Formula & Symmetry & System & Theory & Remark & Result & experiment \\
\hline
hexagonal intermetallic WPt₃ & P6₃/mmc & - & RPA@r²SCAN & - & energy of formation -0.23 eV per atom & - \\
rhombohedral gallium sulfide (GaS) & R3̄m & - & DFT (LDA) & - & volume 20.9 Å³ per atom & GaS (P63/mmc): volume = 21.57 Å³/atom (diffraction) \\
monoclinic intermetallic RuRhCo₄ & C2/m & - & DFT-HSE06 & doubtful: the cells may be in different spin or electronic states, so their differences needn't come from the stated change & density of states within about 0.2 eV of the Fermi level 0.308 states/eV per atom; spin polarisation near the Fermi level -11.59 %; largest spin moment on one atom 2.235 μB & - \\
CoCrS₂Br₂ & - & ultrathin sheet, +2% uniaxial strain along a shortest lattice vector, other dimensions held & DFT-HSE06 & - & net moment 0.50 μB per atom & - \\
tetragonal intermetallic MnFe₃Co₃Pt & P4mm & - & PET-OMat-S (machine-learned potential) & not the ground state & energy of formation -0.02 eV per atom & - \\
orthorhombic strontium zinc oxide (SrZn₂O₃) & Immm & - & RPA@r²SCAN & doubtful: it includes the strain energy of another functional's geometry & energy of formation -2.14 eV per atom & - \\
GaSeTe & P1 & - & HISS & - & theoretical band gap 1.85 eV & - \\
trigonal rhodium germanide (RhGe₄) & P3₁21 & - & DFT-HSE06 & - & theoretical band gap 0.00 eV & band gap = 0 eV (hexagonal, a metal, no gap) \\